Calculated properties

Mo2Ru (P-3m1, No. 164) / DFT (PBEsol) / volume 14.8 Å³ per atom
TaB (Cmcm, No. 63) / optB88-vdW / volume 11.3 Å³ per atom; vs experiment: volume = 11.21 Å³/atom (diffraction)
ordered CdS0.5Se0.5 (R3m, No. 160), ε_biax = -1.5% in the (0001) plane / DFT (PBEsol) / volume 26.0 Å³ per atom
body-centered cubic K, ε_biax = +1% in the (001) plane / DFT-LDA / volume 59.0 Å³ per atom; vs experiment: unstrained K (Im-3m): volume = 71.77 Å³/atom (66 K, diffraction)
TiVPd2Si4 (P4/mmm) / PET-OMat-S (machine-learned potential) / volume 13.9 Å³ per atom
CrB-type YGe, ε_biax = +1.6% in the (001) plane / HSE06 hybrid DFT / volume 23.2 Å³ per atom
Hg4Mg3Se2Te5 (R3m, No. 160) / r2SCAN meta-GGA / volume 32.8 Å³ per atom
RbCl2 (I4/mmm, No. 139) / PET-OMat-S+D3(BJ) (machine-learned potential) / volume 34.1 Å³ per atom
KNaCa2Cl2Br4 (Amm2) / DFT (PBEsol) / volume 28.5 Å³ per atom
ScRh3 (P6_3/mmc, No. 194) / r²SCAN+rVV10 / volume 14.7 Å³ per atom; vs experiment: ScRh3 (Pm-3m): volume = 14.93 Å³/atom (diffraction)
SrCaCdI6 (P312, No. 149) / HSE06+D3 / volume 42.5 Å³ per atom
cubic HgTe (F-43m, No. 216), P = 4 GPa / PET-OMat-S (machine-learned potential) / volume 33.7 Å³ per atom; vs experiment: HgTe (F-43m) at ambient pressure: volume = 33.70 Å³/atom (diffraction)
L10 NiPt (P4/mmm, No. 123) / DFT-LDA (remark: doubtful) / volume 12.4 Å³ per atom
CeY3Ag2 (P4/mmm, No. 123) / r2SCAN meta-GGA / volume 26.1 Å³ per atom
Hf2Zr3MoN6 (P-62m, No. 189) / HSEsol / volume 11.2 Å³ per atom
CeCoSi3 (Fmm2, No. 42) / r²SCAN+rVV10 / volume 15.8 Å³ per atom